DFT results

ZrTiSe4 in P2/m, sheet, 2 layers
functional: PBE+D3(BJ)
energy of cleavage: 0.53 J/m^2

Sr2SnS4 in Ama2, #40, neutral tin vacancy (VSn), 28-atom cell, from the pure elements
functional: LDA
remark: doubtful: it includes the strain energy of another functional's geometry
formation energy: 3.77 eV

α-lithium aluminate in R-3m, #166, neutral interstitial hydrogen atom (H_i), 28-atom cell
functional: HSE06@PBE
calculated HOMO-LUMO energy gap ΔE_HL: 3.357 eV
total magnetization of the cell: 1 μ_B
highest spin moment of any atom: 0.220 μ_B

rhombohedral Bi in R-3m, (11-20) surface, 13.7 Å film
functional: PBE
density of states N(E) averaged over approximately E_F ± 0.2 eV: 0.282 states/eV per atom

Ru3Co4 in C2/m, #12
functional: PBE
remark: doubtful: it includes the strain energy of another functional's geometry
formation energy: 0.22 eV per atom

NiO in R-3m
functional: PBE+U
highest spin moment of any atom: 1.698 μ_B
experiment: ordered moment 1.8 μB (NaCl type, rhombohedrally distorted, for Ni)

corundum-type gallium oxide, (0001) face, 6.7 Å film
functional: HSE06@PBE
EA: 3.64 eV
experiment: Ga2O3 (C2/m): electron affinity 4 eV

ordered W0.5Mo0.5Te2 in Pmma, #51
functional: rev-vdW-DF2
remark: doubtful
average electron effective mass: 0.47 m0

CoPd in Pmmn, (100) surface, 9.2 Å film
functional: PBEsol
work function: 4.52 eV

ordered Sn0.125Si0.875 in Cm, #8
functional: PBEsol
a: 13.06 Å
lattice parameter b: 3.937 Å
cell length c: 6.829 Å
β angle of the conventional unit cell: 99.93 °

AgCuIn4 in I422, (100) surface, 13.8 Å film
functional: vdW-DF2
remark: doubtful: it includes the strain energy of another functional's geometry
E_surf: 0.20 J/m^2

L11 NiCu in R-3m, #166, (10-10) face, 5.7 Å film
functional: PBEsol
work function: 4.85 eV

ordered Sn0.5Si0.5O2 in Pc, #7, (010) face, 5.3 Å film
functional: HSE06@PBE
EA: 5.11 eV

ordered InP0.4As0.6 in Imm2, #44, neutral native indium interstitial (In_i), 30-atom cell
functional: r2SCAN+rVV10
calculated HOMO-LUMO energy gap ΔE_HL: 0.000 eV

HfTiGe2Si2 in F222
functional: PBE
formation energy: -0.44 eV per atom

PtSSe in C2/m, #12, neutral selenium vacancy (VSe), 36-atom cell
functional: rev-vdW-DF2
density of states N(E) averaged over approximately E_F ± 0.4 eV: 0.238 states/eV per atom

ordered Hg0.5Zn0.5Se0.5Te0.5 in P3m1, #156
functional: PBE+D3(BJ)
bulk modulus B_0: 53 GPa

CdGeSe3 in R3m, #160, 2D slab, 3 layers
functional: optB86b-vdW
density of states N(E) averaged over approximately E_F ± 0.2 eV: 0.620 states/eV per atom

titanium monosilicide, (010)-oriented film, about 10 Å thick, with Hf for the outermost Ti
functional: PBE
density of states N(E) averaged over approximately E_F ± 0.2 eV: 0.568 states/eV per atom

ordered Ta0.25Nb0.75C in R-3m, #166
functional: PBEsol
formation energy: -0.65 eV per atom

La2Pt3AuSi4 in C2, #5, germanium on the silicon site (GeSi) (site 1 of 2), 1 in 12
functional: PBEsol
a: 6.122 Å
lattice parameter b: 9.963 Å
cell length c: 6.122 Å
average distance from the dopant site to its 4 nearest neighbors: 2.503 Å
change in average atomic volume: 0.540 %

Pb2SO5 in C2/m
functional: SevenNet-l3i5 (machine-learned potential)
V/N: 16.5 Å^3/atom
experiment: volume 15.39 Å³/atom (diffraction)

4H-tin disulfide, 2D slab, 2 layers
functional: SCAN
ionization potential (IP): 7.05 eV
experiment: SnS2 (P-3m1): ionisation energy 6.44 eV (single crystal, 300 K, slight surface contamination, possible band bending, XPS)

Ge2Sb2Se5 in Cm
functional: PET-MAD-S 1.6 (machine-learned potential)
V/N: 27.4 Å^3/atom

LiMgH3 in R3c, #161, neutral magnesium-on-lithium antisite defect (MgLi), 70-atom cell
functional: HSE06
calculated widest DOS gap near the Fermi level E_F: 4.565 eV
calculated HOMO-LUMO energy gap ΔE_HL: 0.000 eV
total magnetization of the cell: 1 μ_B
highest spin moment of any atom: 0.018 μ_B

Ge2BiSb3Te8 in Cm, sheet, 1 layer
functional: HSE06@PBE
remark: doubtful
EA: 3.97 eV

WSiC2 in P3m1, #156
functional: vdW-DF-cx
density of states N(E) averaged over approximately E_F ± 0.4 eV: 0.340 states/eV per atom

PbBrI in R3m, sheet, 1 layer
functional: HSE06@PBE
calculated minimum direct band gap: 3.848 eV

TaSi5C6 in P3m1, #156
functional: r2SCAN+rVV10
density of states N(E) averaged over approximately E_F ± 0.4 eV: 0.156 states/eV per atom

Au2O3 in Fdd2, (010) surface, 9.6 Å film
functional: BLYP
ionization potential (IP): 6.36 eV

BaHfTe3 in Pnma
functional: PET-OMat-S (machine-learned potential)
V/N: 34.8 Å^3/atom

tin dioxide in P3_221, #154
functional: r²SCAN
a: 5.256 Å
cell length c: 6.245 Å